Calculated properties

GGA-PBE gives Hf2Zr2VN5 (R-3m) a DOS near EF (about ±0.2 eV) of 0.409 states/eV per atom.
GGA-PBEsol predicts that Sr2ZrSnO6 (C2/m) (remark: doubtful: it includes the strain energy of another functional's geometry) has a formation enthalpy of -2.87 eV atom⁻¹.
SevenNet-l3i5 (machine-learned potential) gives RbCl (Pm-3m) (ε_[110] = +3.6%, uniaxial) a cell volume per atom of 32.5 A^3/atom. Experimentally, unstrained RbCl (Fm-3m) has a volume of 35.60 Å³/atom (diffraction).
HSE gives ZrPtS4 (P2/m) a computed energy band gap of 1.26 eV.
vdW-DF-cx predicts that SrPbTi2O6 (P4/mmm) (remark: doubtful) has an orientationally averaged effective hole mass (harmonic average) of 1.422 m0.
LDA predicts that SnWO5 (Amm2) has a formation enthalpy of -2.12 eV atom⁻¹.
r²SCAN gives orthorhombic PtSi (Pnma) a DOS near EF (about ±0.4 eV) of 0.226 states/eV per atom.
LDA predicts that ordered Mg0.25Cd0.75S (Amm2) (ε_[001] = -1.5%, uniaxial) has a computed energy band gap of 1.55 eV.
GGA-PBEsol gives KPb2PF2 (P-6m2) (2 GPa) a cell volume per atom of 21.1 A^3/atom.
GGA-PBEsol predicts that SnGeSi (C2/m) has a cell volume per atom of 25.3 A^3/atom.
GGA-PBEsol predicts that CdPbO2 (P4mm) (3 GPa) has a length of lattice vector a of 4.199 Å, a c-axis length of 3.643 Å, a crystal density of 9.090 g/cm3 and an avg. NN distance rNN of 2.241 Å.
LDA gives In2AlN3 (R3) an average electron effective mass of 0.10 m0.